Calculated properties

crystal & space group & system & method & remark & result & expt. \\
\hline
α-Li$_7$VN$_4$ & - & positive charge carriers (holes) & HSE06 + spin-orbit coupling & - & 900 K Seebeck coefficient when doped to 1e+18 carriers per cubic centimeter 677 uV/K; 900 K Seebeck coefficient when doped to 1e+19 carriers per cubic centimeter 479 uV/K; 900 K Seebeck coefficient when doped to 1e+20 carriers per cubic centimeter 286 uV/K; 900 K Seebeck coefficient when doped to 1e+21 carriers per cubic centimeter 129 uV/K & - \\
YBr$_3$ & R$\bar{3}$ & evaluated at temperature T = 300 K & r²SCAN+rVV10 & - & lattice thermal conductivity κ$_L$ in the a direction 1.1 W/m·K; b-direction phonon thermal conductivity k$_{ph}$ 1.1 W/m·K; κ$_L$,c 0.42 W/m·K & - \\
half-Heusler ZrCoBi & - & evaluated at temperature T = 300 K & DFT (r2SCAN) & - & lattice thermal conductivity κ$_L$ 17 W/m·K; isotopically pure lattice thermal conductivity 17 W/m·K; lattice thermal conductivity including grain-boundary scattering (100 nm grains) 10 W/m·K; thermal diffusivity of the lattice 8.6 mm²/s; isochoric heat capacity per unit volume 1.99 MJ/(m³ K); heat-capacity-weighted mean anharmonic linewidth relative to frequency (%) 0.50 & thermal conductivity = 9 W/(m K) (polycrystal, 295 K, less the electrons' part) \\
K3GdSi2O7 & P63/mcm & - & DFT (r2SCAN) & - & largest phonon frequency in the Brillouin zone 1055 cm-1; mean phonon frequency 371 cm-1; Debye temperature from the mean phonon frequency 711 K; widest gap in the phonon density of states 177 cm-1; E$_{ZPE}$ 68.9 meV atom⁻¹; c$_v$ at 298 K 0.550 J/(g K) & - \\
SrB$_2$Se$_6$ & Cmce & - & r²SCAN+rVV10 & has imaginary modes; without LO-TO splitting & top zone-centre optical mode 668 cm-1 & - \\
K$_2$PdSe$_2$ & Immm & n-type carriers & HSE06 + spin-orbit coupling & - & 300 K Seebeck coefficient when doped to 1e+18 carriers per cubic centimeter -602 uV/K; 300 K Seebeck coefficient when doped to 1e+19 carriers per cubic centimeter -404 uV/K; 300 K Seebeck coefficient when doped to 1e+20 carriers per cubic centimeter -210 uV/K; 300 K Seebeck coefficient when doped to 1e+21 carriers per cubic centimeter -47 uV/K & - \\
Mg$_2$SeS & P3m1 & - & DFT (r2SCAN) & - & computed bandgap energy 3.5 eV & - \\
NaZnHP$_2$O$_7$ & P$\bar{1}$ & - & DFT (r2SCAN) & - & root mean square displacement (RMSD) of Na along the crystallographic a axis at 298 K 0.153 angstrom; RMS atomic displacement (Na, b axis, 298 K) 0.167 angstrom; Na c-axis RMS displacement at 298 K 0.122 angstrom; root mean square displacement (RMSD) of Zn along the crystallographic a axis at 298 K 0.086 angstrom; RMS atomic displacement (Zn, b axis, 298 K) 0.091 angstrom; Zn c-axis RMS displacement at 298 K 0.101 angstrom & - \\